Formula & Symmetry & Case & Method & Calculated E_g [eV] & measured \\
\hline
rhombohedral Na₂SiTeO₆ & R3, rhombohedral & - & DD-RSH-CAM+SOC & 7.66 & - \\
monoclinic LaBrClI & Pm, monoclinic & - & HSE06 & 3.92 & - \\
rhombohedral AlLaO₃ & - & - & LDA & 3.80 & band gap = 5.6 eV (single crystal, optical measurement) \\
tetragonal AuV & P4/mmm, tetragonal & - & HSE12s & 0.00 & - \\
cotunnite HfO₂ & - & -3% [010] uniaxial strain, lateral dimensions fixed & HSEsol & 4.59 & unstrained HfO2 (phase not stated): band gap = 5.6 eV \\
tetragonal Ga₃CuAs₂Se₂ & P4̄m2, tetragonal & - & r²SCAN & 0.30 & - \\
TaGe2 & P6422 & on the lattice of TaSi2 & PBEsol & 0.00 & unstrained TaGe2 (C40, P6222): band gap = 0 eV (a metal, no gap) \\
NiAs-type NbS & - & +2% [11̄00] uniaxial strain, lateral dimensions fixed & HISS & 0.00 & - \\
Nb3TiC2Ge2 & P3m1 & - & HSE03 & 0.00 & - \\
trigonal Ca₂GeSe₃ & P3̄m1, trigonal & at the lattice parameters of Ca₂SnSe₃ & PBEsol & 1.48 & - \\
CoGe2 & Cmce & - & PBEsol+DMFT & 0.00 & CoGe2 (phase not stated): band gap = 0 eV (metallic, no gap) \\
cubic Co₂Ge & Fm3̄m, cubic & - & PBEsol+DMFT & 0.00 & Co2Ge (hexagonal, P63/mmc): band gap = 0 eV (metallic, no gap) \\
tetragonal CuRh₂Nb & P4/mmm, tetragonal & at the lattice parameters of ZrRh₂Cu & HSE06 & 0.00 & - \\
tetragonal PdPt₅ & P4/mmm, tetragonal & - & HSE06 & 0.00 & - \\
tetragonal RhW₄ & I4/m, tetragonal & - & PBEsol & 0.00 & - \\
MgY2SiO6 & R-3 & - & HSE06 & 6.97 & - \\
rhombohedral Ga₇As₄Sb₃ & R3m, rhombohedral & - & HISS+SOC & 0.15 & - \\
Mg3CuO4 & Pm-3m & - & HSE06 & 0.00 & - \\
triclinic AlGaMgS₃Te & P1, triclinic & - & HSE06 & 3.18 & - \\
hexagonal Ni₆TiSi₄ & P6̄m2, hexagonal & - & LDA & 0.00 & - \\
wurtsalt ZrZnN₂ & - & - & r²SCAN & 2.48 & - \\
cubic MgSiF₆ & Fm3̄m, cubic & - & MS0 & 8.44 & - \\
monoclinic V₂NbN & C2/m, monoclinic & - & HSE06 & 0.00 & - \\
rhombohedral SnPbSSe & R3m, rhombohedral & (0001) plane strained biaxially by +1.6% & PBEsol & 0.00 & - \\